Relaxed structures from a DFT study of interstitial B in Sb2S3 (Pnma)

They can include metastable forms and reference structures, such as a clean host or a free molecule. Learned potentials proposed many of the starting structures, and made any amorphous part.

A periodic cell (BS36Sb24, charge +3), relaxed in r2SCAN+rVV10 with forces of up to 0.10 eV/Å left:
61
Lattice="0 0 -11.2231 0 -11.4668 0 -11.522 0 0" pbc="T T T"
Sb -5.792 -6.947 -10.542
Sb -9.65 -6.978 -10.409
Sb -1.925 -6.996 -10.407
S -1.878 -1.51 -10.254
S -9.68 -1.477 -10.238
S -5.76 -1.46 -10.158
Sb 0 -10.854 -9.942
S -5.783 -9.293 -9.593
S -9.564 -9.257 -9.33
S -1.987 -9.257 -9.309
Sb 0.001 -2.693 -8.909
S -7.707 -6.333 -8.76
S -3.862 -6.34 -8.752
Sb -7.665 -2.521 -8.81
Sb -3.847 -2.543 -8.848
S -0.009 -6.255 -8.674
S -0.011 -0.443 -7.621
S -3.807 -0.469 -7.42
S -7.707 -0.449 -7.404
Sb -7.638 -8.278 -7.085
Sb -3.881 -8.28 -7.087
Sb -11.514 -8.243 -7.058
S -9.623 -3.368 -6.667
S -1.869 -3.377 -6.664
S -5.762 -3.334 -6.742
S -9.533 -7.129 -5.884
S -5.763 -7.095 -5.882
S -1.97 -7.136 -5.888
Sb -5.75 -1.072 -5.718
Sb -2.014 -1.161 -5.588
Sb -9.496 -1.168 -5.549
Sb -11.492 -4.503 -4.879
Sb -7.645 -4.508 -4.853
Sb -3.813 -4.511 -4.85
S -0.035 -9.888 -4.682
S -7.723 -10.03 -4.51
S -3.861 -10.029 -4.522
S -7.681 -2.173 -3.956
S -3.815 -2.172 -3.973
S -11.503 -2.278 -3.843
Sb -9.634 -8.826 -3.373
Sb -1.946 -8.826 -3.372
Sb -5.785 -8.927 -3.24
S -9.538 -5.182 -3.153
S -1.94 -5.183 -3.159
S -5.737 -5.075 -3.147
S -5.767 -10.984 -1.767
S -9.956 -10.892 -1.814
S -1.62 -10.898 -1.804
Sb -9.572 -3.194 -1.591
Sb -1.881 -3.188 -1.589
Sb -5.729 -3.149 -1.413
B -0.025 -10.099 -1.263
S -0.027 -8.272 -1.017
S -7.731 -8.061 -1.013
S -3.821 -8.059 -1.008
S -11.484 -4.34 -0.374
S -7.636 -4.322 -0.294
S -3.801 -4.318 -0.299
Sb -7.653 -10.298 -0.009
Sb -3.878 -10.308 -0.024

A periodic cell (BS36Sb24, charge +1), relaxed in r2SCAN+rVV10 with forces of up to 0.18 eV/Å left:
61
Lattice="0 0 -11.2231 0 -11.4668 0 -11.522 0 0" pbc="T T T"
B -0.002 -9.42 -10.806
Sb -9.624 -6.847 -10.579
Sb -1.893 -6.85 -10.569
Sb -5.764 -6.979 -10.514
S -9.604 -1.502 -10.106
S -5.779 -1.459 -10.144
S -1.966 -1.506 -10.11
S -9.916 -9.234 -9.753
S -1.619 -9.229 -9.742
S -5.775 -9.259 -9.553
S -7.737 -6.368 -8.79
S -3.8 -6.368 -8.789
S -11.52 -6.234 -8.769
Sb -7.652 -2.581 -8.837
Sb -3.899 -2.58 -8.846
Sb -0.018 -2.61 -8.816
S -7.664 -0.565 -7.333
S -3.86 -0.563 -7.331
S -0.008 -0.565 -7.345
Sb -7.689 -8.333 -7.194
Sb -3.812 -8.333 -7.193
Sb -11.508 -8.247 -7.205
S -9.591 -3.468 -6.584
S -5.752 -3.471 -6.552
S -1.92 -3.475 -6.573
S -5.747 -7.208 -6.034
S -9.578 -7.17 -5.939
S -1.917 -7.163 -5.95
Sb -9.6 -1.21 -5.586
Sb -5.76 -1.203 -5.573
Sb -1.921 -1.208 -5.593
Sb -11.505 -4.576 -4.807
Sb -7.667 -4.582 -4.806
Sb -3.813 -4.581 -4.792
S -7.696 -9.964 -4.607
S -3.868 -9.961 -4.612
S -0.033 -10.007 -4.639
S -11.509 -2.311 -3.839
S -7.688 -2.324 -3.828
S -3.826 -2.327 -3.809
Sb -9.652 -8.893 -3.363
Sb -1.922 -8.879 -3.375
Sb -5.783 -8.882 -3.306
S -9.59 -5.233 -3.063
S -5.751 -5.242 -3.063
S -1.888 -5.215 -3.055
S -9.501 -11.066 -2.019
S -2.053 -11.048 -2.009
S -5.767 -10.953 -1.821
Sb -9.567 -3.227 -1.515
Sb -5.741 -3.225 -1.531
Sb -1.9 -3.186 -1.522
S -7.709 -8.056 -1.067
S -3.836 -8.053 -1.054
S -0.005 -8.117 -0.959
Sb -0.019 -0.066 -0.58
S -11.504 -4.303 -0.263
S -7.65 -4.337 -0.262
S -3.824 -4.307 -0.273
Sb -7.713 -10.332 -0.114
Sb -3.833 -10.332 -0.107

A periodic cell (BS36Sb24, charge -1), relaxed in r2SCAN+rVV10 with forces of up to 0.23 eV/Å left:
61
Lattice="0 0 -11.2231 0 -11.4668 0 -11.522 0 0" pbc="T T T"
B -0.029 -9.44 -10.989
Sb -9.617 -6.863 -10.598
Sb -5.782 -7.045 -10.473
Sb -1.884 -6.903 -10.523
S -9.603 -1.479 -10.063
S -5.783 -1.453 -10.1
S -1.977 -1.49 -10.06
S -9.927 -9.299 -10.014
S -1.579 -9.294 -9.84
S -5.83 -9.36 -9.651
S -7.821 -6.501 -8.814
S -11.405 -6.354 -8.795
S -3.83 -6.392 -8.793
Sb -7.669 -2.588 -8.813
Sb -3.899 -2.597 -8.825
Sb -0.017 -2.605 -8.793
S -7.657 -0.566 -7.3
S -3.856 -0.593 -7.294
S -0.01 -0.566 -7.317
Sb -11.058 -8.466 -7.161
Sb -8.081 -8.514 -7.066
Sb -3.853 -8.279 -7.009
S -5.759 -3.483 -6.506
S -1.91 -3.489 -6.546
S -9.592 -3.445 -6.541
S -5.592 -7.089 -5.788
S -2.011 -7.127 -5.841
S -9.578 -6.995 -5.768
Sb -9.59 -1.163 -5.582
Sb -5.727 -1.223 -5.505
Sb -1.943 -1.233 -5.53
Sb -3.853 -4.68 -4.769
Sb -7.682 -4.565 -4.759
Sb -0.005 -4.574 -4.767
S -3.866 -10.003 -4.664
S -0.005 -9.936 -4.696
S -7.756 -9.929 -4.605
S -11.519 -2.304 -3.807
S -7.683 -2.293 -3.794
S -3.825 -2.326 -3.782
Sb -1.952 -8.7 -3.623
Sb -5.766 -8.772 -3.446
Sb -9.684 -8.86 -3.23
S -9.592 -5.175 -2.995
S -5.759 -5.211 -2.998
S -1.889 -5.199 -3.004
S -9.559 -11.121 -2.126
S -2.051 -11.033 -2.137
S -5.712 -10.945 -1.941
Sb -5.72 -3.163 -1.504
Sb -1.896 -3.136 -1.505
Sb -9.561 -3.171 -1.449
S -7.676 -8.1 -1.204
S -0.092 -8.107 -1.117
S -3.83 -8.014 -1.061
Sb -0.071 -0.087 -0.731
Sb -7.594 -10.353 -0.2
Sb -3.768 -10.335 -0.247
S -11.503 -4.261 -0.236
S -7.628 -4.287 -0.227
S -3.82 -4.265 -0.244

A periodic cell (BS36Sb24, charge +2, atomic moments summing to 0.6 μB), relaxed in r2SCAN+rVV10:
61
Lattice="0 0 -11.2231 0 -11.4668 0 -11.522 0 0" pbc="T T T"
Sb -1.901 -6.955 -10.498
Sb -9.659 -6.942 -10.51
Sb -5.785 -6.933 -10.536
S -9.684 -1.472 -10.177
S -1.86 -1.487 -10.183
S -5.767 -1.447 -10.149
Sb -0.015 -10.744 -10.047
S -5.781 -9.276 -9.618
S -9.569 -9.214 -9.414
S -1.985 -9.224 -9.4
S -7.699 -6.324 -8.79
S -3.856 -6.328 -8.781
Sb -11.518 -2.672 -8.829
Sb -7.665 -2.513 -8.821
Sb -3.864 -2.523 -8.833
S -0.012 -6.251 -8.743
S 0.001 -0.581 -7.374
S -7.71 -0.475 -7.37
S -3.801 -0.484 -7.376
Sb -7.649 -8.269 -7.139
Sb -3.867 -8.271 -7.135
Sb -11.514 -8.237 -7.118
S -5.754 -3.366 -6.707
S -9.591 -3.418 -6.61
S -1.903 -3.422 -6.603
S -9.553 -7.11 -5.949
S -5.76 -7.115 -5.921
S -1.95 -7.119 -5.943
Sb -9.561 -1.173 -5.56
Sb -1.947 -1.173 -5.567
Sb -5.751 -1.127 -5.649
Sb -11.497 -4.527 -4.866
Sb -7.646 -4.536 -4.82
Sb -3.826 -4.539 -4.818
S -0.032 -9.889 -4.702
S -7.726 -10.021 -4.526
S -3.855 -10.017 -4.53
S -7.653 -2.242 -3.896
S -3.849 -2.245 -3.895
S -11.509 -2.293 -3.836
Sb -9.634 -8.828 -3.382
Sb -1.943 -8.822 -3.383
Sb -5.785 -8.909 -3.274
S -9.55 -5.192 -3.124
S -5.741 -5.172 -3.089
S -1.93 -5.187 -3.126
S -5.775 -10.973 -1.803
S -9.946 -10.835 -1.817
S -1.617 -10.837 -1.816
Sb -9.566 -3.194 -1.571
Sb -1.887 -3.187 -1.57
Sb -5.732 -3.191 -1.477
B -0.019 -10.076 -1.096
S -0.019 -8.184 -1.052
S -3.824 -8.056 -1.05
S -7.727 -8.049 -1.048
S -11.484 -4.335 -0.36
S -7.652 -4.315 -0.282
S -3.794 -4.307 -0.288
Sb -7.683 -10.297 -0.056
Sb -3.865 -10.312 -0.076

A periodic cell (BS36Sb24, charge +3), relaxed in r2SCAN+rVV10 with forces of up to 0.12 eV/Å left:
61
Lattice="0 0 -11.2231 0 -11.4668 0 -11.522 0 0" pbc="T T T"
Sb -3.853 -10.275 -11.216
Sb -0.002 -10.281 -11.211
Sb -1.924 -6.953 -10.683
Sb -9.509 -6.887 -10.537
Sb -5.894 -6.863 -10.538
S -9.628 -1.406 -10.186
S -5.756 -1.386 -10.196
S -1.931 -1.441 -10.223
S -1.927 -9.174 -9.563
S -9.688 -9.072 -9.425
S -5.653 -9.034 -9.387
Sb -3.832 -2.578 -8.994
Sb -0.03 -2.594 -8.977
Sb -7.686 -2.494 -8.926
S -7.694 -6.223 -8.742
S -0.278 -6.162 -8.555
S -3.531 -6.149 -8.528
B -1.905 -5.773 -7.524
S -7.681 -0.498 -7.409
Sb -3.887 -8.348 -7.277
S -3.746 -0.598 -7.341
S -0.11 -0.618 -7.343
Sb -11.45 -8.343 -7.24
Sb -7.663 -8.326 -7.247
S -1.897 -3.953 -6.914
S -9.585 -3.446 -6.646
S -5.762 -3.447 -6.644
S -1.88 -7.039 -6.054
S -9.572 -7.201 -5.982
S -5.753 -7.211 -5.995
Sb -9.611 -1.185 -5.663
Sb -5.766 -1.184 -5.668
Sb -1.937 -0.818 -5.485
Sb -11.494 -4.581 -4.888
Sb -3.838 -4.584 -4.89
Sb -7.667 -4.515 -4.914
S -7.713 -10.009 -4.653
S -3.838 -9.932 -4.564
S -0.048 -9.899 -4.583
S -3.725 -2.27 -4.029
S -0.108 -2.262 -4.027
S -7.681 -2.272 -3.897
Sb -9.593 -8.805 -3.479
Sb -5.812 -8.829 -3.465
Sb -1.951 -8.853 -3.144
S -9.601 -5.165 -3.124
S -5.728 -5.169 -3.134
S -1.909 -5.203 -3.13
S -1.933 -10.914 -1.76
S -9.551 -10.823 -1.802
S -5.829 -10.828 -1.803
Sb -9.597 -3.164 -1.598
Sb -5.723 -3.164 -1.604
Sb -1.898 -3.19 -1.595
S -11.516 -8.005 -1.035
S -3.864 -7.995 -1.037
S -7.682 -7.863 -0.898
S -7.647 -4.252 -0.351
S -11.501 -4.289 -0.324
S -3.811 -4.276 -0.312
Sb -7.7 -10.337 -0.142

A periodic cell (BS36Sb24, charge +3), relaxed in r2SCAN+rVV10 with forces of up to 0.11 eV/Å left:
61
Lattice="0 0 -11.2231 0 -11.4668 0 -11.522 0 0" pbc="T T T"
Sb -7.764 -10.261 -11.209
Sb -2.094 -6.544 -10.704
Sb -9.758 -6.95 -10.531
Sb -5.911 -6.926 -10.505
S -5.762 -1.493 -10.158
S -9.573 -1.518 -10.096
S -1.936 -1.285 -10.027
S -9.669 -9.23 -9.548
S -5.841 -9.184 -9.525
S -1.945 -9.657 -9.201
B -2.411 -11.366 -8.883
Sb -7.626 -2.612 -8.876
Sb -3.897 -2.636 -8.864
S -0.18 -6.371 -8.845
S -3.827 -6.322 -8.825
S -7.777 -6.235 -8.771
Sb -11.385 -2.63 -8.66
S -3.642 -0.383 -7.633
S -7.658 -0.531 -7.368
S -11.483 -0.523 -7.325
Sb -3.84 -8.311 -7.178
Sb -7.721 -8.221 -7.244
Sb -0.019 -8.301 -7.14
S -9.611 -3.376 -6.668
S -5.633 -3.348 -6.665
S -1.894 -3.418 -6.585
S -9.645 -7.106 -5.954
S -5.792 -7.134 -5.975
S -1.935 -7.168 -5.939
Sb -9.565 -1.076 -5.672
Sb -5.909 -1.202 -5.485
Sb -1.799 -1.221 -5.435
Sb -11.415 -4.566 -4.892
Sb -3.765 -4.557 -4.878
S -3.914 -9.977 -4.652
Sb -7.596 -4.614 -4.726
S -7.753 -9.989 -4.592
S -0.062 -10.016 -4.619
S -11.493 -2.255 -3.888
S -7.603 -2.225 -3.91
S -3.798 -2.316 -3.81
Sb -5.826 -8.854 -3.413
Sb -1.991 -8.913 -3.355
Sb -9.675 -8.923 -3.302
S -5.729 -5.189 -3.069
S -1.85 -5.194 -3.125
S -9.523 -5.069 -3.102
S -1.996 -10.975 -1.875
S -5.809 -10.918 -1.886
S -9.668 -10.961 -1.814
Sb -1.859 -3.14 -1.737
Sb -5.74 -3.145 -1.512
Sb -9.552 -3.072 -1.355
S -7.748 -8.039 -1.054
S -3.827 -7.991 -0.996
S -0.176 -8.062 -0.948
S -7.643 -4.296 -0.271
S -11.494 -4.228 -0.309
S -3.731 -4.191 -0.304
Sb -3.989 -10.342 -0.238
Sb -0.045 -10.368 -0.086

A periodic cell (BS36Sb24, charge +2, atomic moments summing to 0.5 μB), relaxed in r2SCAN+rVV10 with forces of up to 0.11 eV/Å left:
61
Lattice="0 0 -11.2231 0 -11.4668 0 -11.522 0 0" pbc="T T T"
Sb -9.619 -6.958 -10.485
Sb -5.763 -6.957 -10.487
Sb -1.928 -6.635 -10.457
S -9.603 -1.53 -10.13
S -5.789 -1.519 -10.142
S -1.95 -1.325 -10.086
S -9.615 -9.207 -9.481
S -5.767 -9.201 -9.473
S -1.936 -9.71 -9.221
Sb -7.69 -2.655 -8.864
Sb -3.891 -2.657 -8.879
Sb -11.49 -2.665 -8.843
S -7.694 -6.253 -8.742
S -3.821 -6.256 -8.719
S -0.024 -6.253 -8.722
B -1.93 -0.057 -8.617
S -3.557 -0.467 -7.593
S -0.306 -0.457 -7.609
S -7.671 -0.525 -7.416
Sb -3.822 -8.281 -7.16
Sb -7.674 -8.238 -7.193
Sb -11.517 -8.273 -7.145
S -9.711 -3.307 -6.741
S -5.649 -3.324 -6.719
S -1.908 -3.452 -6.557
S -1.91 -7.166 -5.9
S -9.585 -7.136 -5.911
S -5.756 -7.144 -5.918
Sb -9.471 -1.114 -5.604
Sb -5.856 -1.133 -5.604
Sb -1.914 -1.224 -5.442
Sb -11.5 -4.538 -4.903
Sb -3.839 -4.545 -4.905
Sb -7.66 -4.604 -4.754
S -7.714 -10.039 -4.598
S -3.863 -10.017 -4.578
S -0.038 -10.016 -4.583
S -7.68 -2.117 -4.041
S -11.495 -2.255 -3.887
S -3.84 -2.265 -3.882
Sb -9.644 -8.946 -3.291
Sb -5.776 -8.94 -3.304
Sb -1.946 -8.931 -3.271
S -1.905 -5.183 -3.155
S -9.52 -5.07 -3.107
S -5.809 -5.063 -3.105
S -9.598 -10.981 -1.793
S -5.792 -10.969 -1.796
S -1.934 -10.98 -1.794
Sb -1.885 -3.177 -1.699
Sb -9.534 -3.066 -1.399
Sb -5.784 -3.043 -1.394
S -0.041 -8.065 -0.988
S -7.689 -8.045 -1.004
S -3.821 -8.044 -0.991
S -11.494 -4.251 -0.349
S -3.802 -4.219 -0.331
S -7.645 -4.307 -0.246
Sb -3.875 -10.314 -0.054
Sb -11.521 -10.328 -0.05
Sb -7.696 -10.298 -0.005

A periodic cell (BS36Sb24, charge -1), relaxed in r2SCAN+rVV10 with forces of up to 0.19 eV/Å left:
61
Lattice="0 0 -11.2231 0 -11.4668 0 -11.522 0 0" pbc="T T T"
B -11.517 -9.391 -10.662
Sb -9.548 -6.853 -10.508
Sb -1.954 -6.855 -10.514
Sb -5.762 -6.992 -10.358
S -9.598 -1.568 -10.087
S -1.987 -1.561 -10.102
S -5.796 -1.497 -10.134
S -9.882 -9.241 -9.659
S -1.616 -9.214 -9.609
S -5.748 -9.201 -9.26
Sb -7.639 -2.646 -8.803
Sb -3.927 -2.631 -8.829
Sb -0.029 -2.65 -8.783
S -11.499 -6.194 -8.707
S -7.791 -6.355 -8.644
S -3.746 -6.338 -8.642
S -7.677 -0.575 -7.37
S -3.86 -0.564 -7.38
S -0.02 -0.575 -7.384
Sb -11.5 -8.227 -7.289
Sb -3.89 -8.462 -7.213
Sb -7.659 -8.463 -7.126
S -9.596 -3.437 -6.582
S -1.939 -3.445 -6.57
S -5.76 -3.428 -6.54
S -5.762 -7.24 -6.036
S -9.624 -7.134 -5.876
S -1.835 -7.139 -5.931
Sb -9.597 -1.177 -5.577
Sb -1.935 -1.169 -5.595
Sb -5.769 -1.032 -5.586
S -7.562 -10.059 -4.756
S -3.932 -10.039 -4.781
Sb -7.641 -4.498 -4.815
Sb -3.866 -4.507 -4.807
S -11.519 -10.083 -4.698
Sb 0 -4.559 -4.722
S -11.518 -2.253 -3.83
S -3.823 -2.263 -3.814
S -7.712 -2.243 -3.836
Sb -1.508 -8.393 -3.684
Sb -5.748 -8.962 -3.553
Sb -10.09 -8.323 -3.616
S -5.766 -5.177 -3.061
S -9.582 -5.14 -3.039
S -1.913 -5.138 -3.031
S -9.53 -10.972 -1.953
S -2.022 -10.925 -1.952
S -5.745 -10.941 -1.845
Sb -5.749 -3.165 -1.498
Sb -9.576 -3.133 -1.42
Sb -1.888 -3.094 -1.449
S -7.653 -7.984 -0.92
S -3.857 -7.968 -0.893
S -0.018 -8.076 -0.765
Sb -0.024 -0.015 -0.533
S -11.502 -4.306 -0.258
S -7.649 -4.33 -0.263
S -3.837 -4.281 -0.28
Sb -7.808 -10.341 -0.238
Sb -3.759 -10.338 -0.223

A periodic cell (BS72Sb48, charge +3), relaxed in r2SCAN+rVV10:
121
Lattice="0 11.4668 -11.2231 0 -11.4668 -11.2231 -11.522 0 -11.2231" pbc="T T T"
S -11.52 -0.389 -30.097
Sb -9.456 -1.181 -28.024
Sb -11.515 -4.516 -27.303
S -7.676 1.466 -26.985
S -7.706 -2.209 -26.41
S -11.511 -2.264 -26.317
Sb -9.605 2.582 -25.711
S -9.581 -5.194 -25.599
S -9.571 6.255 -25.561
S -9.622 0.522 -24.235
S -5.753 0.507 -24.224
Sb -9.612 -3.204 -24.005
Sb -5.78 -3.185 -23.95
B -11.516 -10.091 -23.759
S -11.52 -8.277 -23.49
S -7.665 3.423 -23.464
S -11.51 -4.355 -22.792
S -7.641 7.167 -22.792
S -7.706 -4.332 -22.741
Sb -7.733 1.15 -22.478
Sb -3.933 1.173 -22.462
Sb -5.727 4.534 -21.75
Sb -9.593 4.572 -21.714
Sb -9.637 -6.982 -21.611
S -1.909 -1.498 -21.467
S -9.61 9.97 -21.467
S -9.609 -1.461 -21.433
S -5.775 -1.461 -21.4
Sb -0.003 0.666 -21.164
S -5.704 2.228 -20.778
S -9.585 2.302 -20.723
S -9.571 -9.249 -20.523
S -1.956 2.214 -20.526
Sb -11.511 8.817 -20.17
Sb -7.699 -2.562 -20.147
Sb -11.508 -2.55 -20.143
Sb -3.867 -2.527 -20.062
Sb -7.635 8.939 -20.061
S -7.734 -6.319 -19.953
S -3.9 -6.273 -19.973
S -3.792 5.139 -19.959
S -11.52 5.237 -19.974
S -7.619 5.188 -19.981
S -11.509 -0.528 -18.631
S -7.724 -0.509 -18.648
S -3.866 -0.472 -18.624
S -7.642 10.999 -18.632
Sb -11.52 3.191 -18.467
Sb -7.665 3.202 -18.429
Sb -7.658 -8.292 -18.291
Sb -3.862 3.17 -18.29
Sb 0 3.212 -18.243
S -5.755 -3.397 -17.901
S -1.882 -3.369 -17.915
S -9.628 8.104 -17.924
S -5.756 8.076 -17.919
S -9.6 -3.442 -17.829
S -1.944 -7.166 -17.196
S -9.574 4.304 -17.197
S -9.567 -7.14 -17.084
S -5.742 -7.134 -17.133
S -5.779 4.336 -17.137
S -1.96 4.326 -17.084
Sb -9.614 -1.164 -16.866
Sb -5.833 -1.127 -16.921
Sb -5.664 10.341 -16.929
Sb -2.046 -1.188 -16.792
Sb -11.511 -4.552 -16.097
Sb -7.681 -4.53 -16.077
Sb -3.832 -4.543 -16.097
Sb -7.671 6.927 -16.103
Sb -3.821 6.935 -16.085
S -11.516 1.55 -15.966
S -3.834 -10.042 -15.777
S -7.682 1.428 -15.781
S -3.852 1.468 -15.759
S -0.004 1.5 -15.768
S -3.797 -2.215 -15.174
S -11.515 -2.303 -15.077
S -7.652 -2.264 -15.101
S -3.854 9.207 -15.118
Sb -1.917 -8.864 -14.658
Sb -9.601 2.609 -14.662
Sb -5.744 -8.916 -14.497
Sb -5.78 2.553 -14.493
Sb -1.924 2.581 -14.483
S -5.68 -5.156 -14.357
S -1.918 -5.197 -14.372
S -5.825 6.317 -14.363
S -1.944 6.26 -14.344
S -1.587 -10.894 -13.063
S -9.918 0.578 -13.06
S -5.774 0.511 -12.996
S -1.91 0.521 -13.01
Sb -9.583 -3.177 -12.846
Sb -1.89 -3.202 -12.783
Sb -1.93 8.291 -12.843
Sb -5.729 -3.185 -12.73
S -3.779 -8.057 -12.238
S -7.742 3.418 -12.227
S -3.861 3.427 -12.234
S -0.002 3.449 -12.227
S -3.867 7.165 -11.567
S 0 7.192 -11.577
S -3.794 -4.329 -11.519
Sb -3.8 1.153 -11.25
Sb -7.599 1.179 -11.234
Sb -0.006 1.169 -11.248
Sb -5.802 4.538 -10.516
Sb -1.932 4.57 -10.488
Sb -1.892 -6.986 -10.393
S -5.726 -1.464 -10.179
S -1.885 -1.459 -10.209
S -5.822 2.232 -9.547
S -1.939 2.302 -9.492
Sb -3.798 -2.562 -8.93
S -0.005 -6.274 -8.645
S -3.773 -0.505 -7.431
Sb -3.854 3.204 -7.208
S -1.9 -3.439 -6.61
Sb -1.894 -1.164 -5.639

A periodic cell (BS72Sb48, charge +1), relaxed in r2SCAN+rVV10:
121
Lattice="0 11.4668 -11.2231 0 -11.4668 -11.2231 -11.522 0 -11.2231" pbc="T T T"
Sb -9.594 -1.165 -28.1
Sb -11.52 -4.552 -27.325
S -7.697 1.471 -27.047
S -11.52 -2.29 -26.338
S -7.678 -2.289 -26.337
Sb -9.619 2.553 -25.762
S -9.599 -5.2 -25.57
S -9.612 6.26 -25.552
S -9.608 0.53 -24.252
S -5.761 0.546 -24.279
Sb -9.594 -3.166 -24.056
Sb -5.749 -3.182 -24.042
S -7.678 3.45 -23.484
S -11.521 -4.252 -22.788
S -7.683 -4.269 -22.784
S -7.674 7.179 -22.764
Sb -3.822 1.172 -22.603
Sb -7.683 1.187 -22.489
Sb -9.631 -6.81 -21.821
Sb -5.741 4.55 -21.747
Sb -9.589 4.575 -21.726
S -1.951 -1.482 -21.373
S -9.605 -1.418 -21.419
S -5.771 -1.426 -21.416
S -9.57 9.988 -21.375
S -9.91 -9.186 -21.003
S -1.619 2.28 -21.001
S -5.707 2.273 -20.778
S -9.592 2.304 -20.737
Sb -7.697 -2.516 -20.156
Sb -3.899 -2.551 -20.114
Sb -11.52 -2.515 -20.143
Sb -11.517 8.895 -20.093
Sb -7.624 8.918 -20.111
S -7.761 -6.318 -20.022
S -3.884 -6.257 -19.99
S -3.766 5.145 -20.023
S -7.646 5.214 -19.984
S -11.52 -0.501 -18.619
S -7.681 -0.504 -18.622
S -3.862 -0.522 -18.61
S -0.001 -0.516 -18.628
S -7.659 10.948 -18.611
Sb -7.652 3.177 -18.492
Sb -7.732 -8.277 -18.413
Sb -3.792 3.187 -18.409
Sb -0.002 3.267 -18.442
S -9.605 -3.426 -17.853
S -1.929 -3.432 -17.864
S -9.595 8.034 -17.865
S -5.78 -3.43 -17.842
S -5.741 8.04 -17.845
S -5.831 -7.176 -17.233
S -1.948 -7.178 -17.219
S -9.621 -7.122 -17.174
S -9.58 4.289 -17.221
S -5.698 4.29 -17.233
S -1.907 4.347 -17.174
Sb -9.603 -1.164 -16.864
Sb -5.777 -1.161 -16.864
Sb -1.926 -1.167 -16.871
Sb -5.741 10.307 -16.862
Sb -3.856 -4.556 -16.09
Sb -7.701 -4.546 -16.085
Sb -7.664 6.915 -16.093
Sb -3.821 6.925 -16.083
S -3.864 -9.941 -15.857
S -7.667 1.528 -15.857
S -3.833 1.474 -15.824
S -0.005 1.469 -15.826
S -11.521 -2.27 -15.11
S -7.697 -2.288 -15.094
S -3.843 -2.292 -15.109
S -3.825 9.182 -15.093
Sb -5.784 -8.877 -14.563
Sb -1.918 -8.841 -14.647
Sb -9.615 2.628 -14.644
Sb -5.75 2.594 -14.565
Sb -1.912 2.557 -14.539
S -5.766 -5.212 -14.34
S -1.92 -5.201 -14.345
S -5.757 6.257 -14.342
S -1.913 6.265 -14.328
S -2.038 -11.015 -13.28
S -9.494 0.456 -13.28
S -5.77 0.545 -13.061
S -1.925 0.531 -13.031
Sb -9.61 -3.195 -12.79
Sb -5.774 -3.184 -12.82
Sb -1.928 -3.165 -12.837
Sb -1.91 8.275 -12.787
S -3.823 -8.009 -12.316
S -3.852 3.448 -12.26
S -7.711 3.457 -12.321
S -0.002 -8.073 -12.219
S -0.001 3.451 -12.25
S -3.839 -4.269 -11.561
S -3.85 7.182 -11.543
S 0 7.166 -11.53
Sb -7.706 1.173 -11.384
Sb -3.853 1.182 -11.268
Sb -0.009 1.176 -11.279
B -0.001 -9.384 -10.847
Sb -1.896 -6.813 -10.596
Sb -5.788 4.552 -10.525
Sb -1.931 4.575 -10.509
S -5.755 -1.427 -10.194
S -1.913 -1.418 -10.196
S -5.822 2.276 -9.557
S -1.941 2.304 -9.515
Sb -3.824 -2.513 -8.935
S -0.003 -6.199 -8.797
S -0.002 5.223 -8.756
S -3.837 -0.502 -7.401
Sb -3.873 3.181 -7.265
Sb -0.001 3.192 -7.255
S -1.917 -3.424 -6.632
Sb -1.915 -1.16 -5.645
Sb -0.001 -4.538 -4.856
S -0.005 1.493 -4.66
Sb -0.005 -0.022 -0.621
